Simulation summary

Crystal & Space group & System & Functional & Atomic volume [Å3/atom] & lab value \\
\hline
CsPb3 & Fm-3m & - & r2SCAN & 49.1 & - \\
cubic AuNiY$_{2}$ & Fm$\bar{3}$m & - & r2SCAN & 21.3 & - \\
monoclinic Al$_{2}$Bi$_{3}$Te$_{3}$I$_{2}$Br$_{7}$ & Cm & no spin & r2SCAN+D4 & 37.3 & - \\
monoclinic Na$_{5}$KO$_{3}$ & P2$_{1}$/m & - & PBE & 15.9 & - \\
orthorhombic PaAgSe$_{3}$ & Cmcm & - & r2SCAN+rVV10 & 24.0 & - \\
tetragonal SrAg$_{2}$O$_{2}$ & I4$_{1}$/amd & - & PBE & 17.4 & - \\
rhombohedral ReMn$_{2}$CoO$_{6}$ & R3 & - & r2SCAN+U & 11.1 & - \\
CsAgF3 & I4/mcm & - & r2SCAN+rVV10 & 17.4 & volume 17.94 Å³/atom (diffraction) \\
cubic Cu$_{16}$Mg$_{6}$Si$_{7}$ & Fm$\bar{3}$m & - & r2SCAN+rVV10 & 13.3 & volume 13.63 Å³/atom (diffraction) \\
MgZrNi2Sb2 & P-4m2 & - & PBE & 19.1 & - \\
orthorhombic MgBa$_{2}$P$_{2}$ & Cmc2$_{1}$ & - & LAK & 31.2 & - \\
orthorhombic TaZrSi & Pnma & - & PBE & 18.1 & - \\